First-principles data

Ta2Co (I4/mcm), +1% biaxial strain in the (110) plane by PET-OMAD-S (machine-learned potential) (remark: without LO-TO splitting) -> highest phonon wavenumber at q = 0 (without LO–TO splitting) 282 cm-1
GaP (#194) by rSCAN -> volume 17 Å^3/atom [observed: GaP (F-43m): volume = 20.24 Å³/atom (diffraction)]
Ga2InAlAs3Sb (#38) by r2SCAN -> calculated band gap 0.0 eV
ZnCu2I4 (#121), -1% uniaxial strain along [100] by HSE06 -> calculated Eg^dir 3.069 eV [observed: ZnCu2I4 (I-42m): band gap = 3.1 eV (film, optical absorption)]